{"compound": "Ga4Al2N5Sb", "space_group": "P3m1", "method": "PBEsol", "remark": "without LO-TO splitting", "maximum zone-center phonon frequency (no LO-TO splitting) [cm^-1]": 712}
{"compound": "LaIrZn", "space_group": "P-6m2", "system": "+2.4% uniaxial strain along [1-100]", "method": "HSEsol", "computed band gap [eV]": 0.0}
{"compound": "Rb2MnPbS4", "space_group": "I-42m", "method": "LDA", "remark": "not the ground state", "net magnetization [Bohr magnetons per atom]": 0.0}
{"compound": "PtCu", "space_group": "Pm-3m", "method": "WC", "near-Fermi-level density of states (DOS, window half-width ≈ 0.2 eV) [states/eV per atom]": 1.264, "average electron speed at the Fermi level [10⁵ m/s]": 2.958}
{"compound": "Y3Ru2In", "space_group": "P4/mmm", "system": "-2% biaxial strain in the (110) plane", "method": "r2SCAN", "lowest Γ-point phonon frequency excluding acoustic modes (imaginary reported as negative) [cm^-1]": 62.68}
{"compound": "ordered Mg0.5Zn0.5O", "space_group": "P4/mmm", "system": "+3% uniaxial strain along [110]", "method": "HSE06+BSE", "refractive index at 589 nm including excitonic effects": 2.044}
{"compound": "KYLuF7", "space_group": "Amm2", "method": "PBEsol", "relative permittivity εr (electronic contribution, averaged over directions)": 2.196, "polarization-averaged long-wavelength refractive index": 1.482}
{"compound": "In2GaAl3Sb6", "space_group": "C222", "method": "PET-MAD-S 1.6 (machine-learned potential)", "compression modulus [GPa]": 47}
{"compound": "ZrNbSn", "space_group": "I4/mmm", "method": "r²SCAN+SOC", "mean atomic volume [Å3/atom]": 21}
{"compound": "ordered Ba0.5Sr0.5F", "space_group": "R-3m", "system": "+3% biaxial strain in the (0001) plane", "method": "HSE12s", "mean atomic volume [Å3/atom]": 30}
{"compound": "2H-BaNiO3", "space_group": "P63/mmc", "system": "+1.5% biaxial strain in the (10-10) plane", "method": "PBEsol", "ΔE vs. the undeformed cell [meV/atom]": 3.785, "average in-plane stress (σxx + σyy)/2 (tensile > 0) [GPa]": 3.048}
{"compound": "LiZn2GaS4", "space_group": "I-42m", "system": "at 10 GPa", "method": "r²SCAN+D4", "computed band gap [eV]": 3.5}
{"compound": "Pd2CuSn4", "space_group": "R-3m", "system": "at 1 GPa", "method": "BEEF-vdW", "near-Fermi-level density of states (DOS, window half-width ≈ 0.2 eV) [states/eV per atom]": 0.400}
{"compound": "AgCuSb2S4", "space_group": "I-42m", "method": "PBEsol", "mean atomic volume [Å3/atom]": 21}
{"compound": "HfPd5Zn", "space_group": "P4/mmm", "method": "PET-OMat-S (machine-learned potential)", "remark": "without LO-TO splitting", "maximum zone-center phonon frequency (no LO-TO splitting) [cm^-1]": 226}
{"compound": "MgPb2SnSe4", "space_group": "P2/m", "method": "MACE-MPA-0 (machine-learned potential)", "G_VRH [GPa]": 20.35, "Hill Young's modulus EH [GPa]": 53.59, "frequency of the highest optical mode at Γ in the computed cell [cm^-1]": 173.0, "Poisson's ratio (Hill)": 0.316, "aggregate compressional wave velocity VP [km s⁻¹]": 3.381, "S-wave velocity of the polycrystalline material [km s⁻¹]": 1.752}
{"compound": "La2Pd2O5", "space_group": "P42/m", "system": "+3% shear strain between [001] and [110]", "method": "r2SCAN", "static εr": 18}
{"compound": "Nb2MoAu", "space_group": "P4/mmm", "method": "r2SCAN", "mean atomic volume [Å3/atom]": 17}
{"compound": "CoPtSi2", "space_group": "Pmn2_1", "method": "r2SCAN", "electrical resistivity at 300 K [μΩ·cm]": 23}
{"compound": "BaIrRhP2", "space_group": "I-4m2", "method": "PET-OMat-S (machine-learned potential)", "G_VRH [GPa]": 43.26, "Hill Young's modulus EH [GPa]": 111.3, "elastic stiffness c11 [GPa]": 183.3, "elastic stiffness c12 [GPa]": 70.90, "elastic stiffness c13 [GPa]": 50.60, "elastic stiffness c33 [GPa]": 106.1}
{"compound": "Sr2PdSe", "space_group": "R-3m", "method": "PBEsol", "hole effective mass (harmonic mean over directions) [m₀]": 0.218, "G_VRH [GPa]": 21.98, "Hill Young's modulus EH [GPa]": 56.07, "elastic stiffness c11 [GPa]": 68.15, "elastic stiffness c12 [GPa]": 23.24}
{"compound": "In2Al5Sb4As3", "space_group": "R3m", "method": "MACE-MPA-0 (machine-learned potential)", "mean atomic volume [Å3/atom]": 29}
{"compound": "MgRuGa", "space_group": "Cmcm", "method": "HSEsol", "remark": "without LO-TO splitting", "maximum zone-center phonon frequency (no LO-TO splitting) [cm^-1]": 357}
{"compound": "C54 TiGe2", "space_group": "Fddd", "method": "PET-OMAD-S (machine-learned potential)", "mean atomic volume [Å3/atom]": 15, "expt.": "volume 15.97 Å³/atom (diffraction)"}
{"compound": "Ca2CuO3", "space_group": "Immm", "system": "-3% uniaxial strain along [100]", "method": "r2SCAN", "mean atomic volume [Å3/atom]": 12, "expt.": "unstrained Ca2CuO3 (Immm): volume 12.56 Å³/atom (diffraction)"}
{"compound": "Zn2Si", "space_group": "Fm-3m", "method": "revTPSS", "formation energy [eV atom⁻¹]": 0.2}
{"compound": "potassium hexafluorotantalate", "space_group": "Fm-3m", "method": "PBEsol", "static εr": 4}
{"compound": "BeCd3S2Se2", "space_group": "R3m", "system": "+0.5% biaxial strain in the (10-10) plane", "method": "r2SCAN", "lattice parameter c [Å]": 40.70, "theoretical density [g/cm³]": 4.870, "average distance from each atom to its closest neighbor [Å]": 2.419, "smallest first-neighbour distance of cadmium [Å]": 2.521, "distance from cadmium to the furthest atom in its first coordination sphere [Å]": 2.634, "strain perpendicular to the (10-10) plane [%]": -0.562}
{"compound": "MgZn3Si4O12", "space_group": "C2", "method": "SevenNet-0 (machine-learned potential)", "formation energy [eV atom⁻¹]": -2.4}
{"compound": "YScAg4", "space_group": "C2/m", "system": "+1.5% biaxial strain in the (010) plane, other dimensions held", "method": "LDA", "near-Fermi-level density of states (DOS, window half-width ≈ 0.2 eV) [states/eV per atom]": 0.412, "ΔE vs. the undeformed cell [meV/atom]": 6.339, "average in-plane stress (σxx + σyy)/2 (tensile > 0) [GPa]": 3.428}
{"compound": "MgZr2Ge", "space_group": "P4/mmm", "method": "SG4", "mean atomic volume [Å3/atom]": 19}
{"compound": "MnPt2Ga", "space_group": "P4/mmm", "method": "r²SCAN-L", "remark": "not the ground state", "near-Fermi-level density of states (DOS, window half-width ≈ 0.2 eV) [states/eV per atom]": 0.252, "average electron speed at the Fermi level [10⁵ m/s]": 5.588, "spin polarization P close to the Fermi level [%]": -42.49, "maximum spin magnetic moment on a single atom [Bohr magnetons]": 3.869}